Simulation summary

[DFT-LDA] SrBrI (P3m1): calculated smallest direct gap = 3.807 eV; vs observed: SrBrI (Pnma): optical gap 5.7 eV (78 K)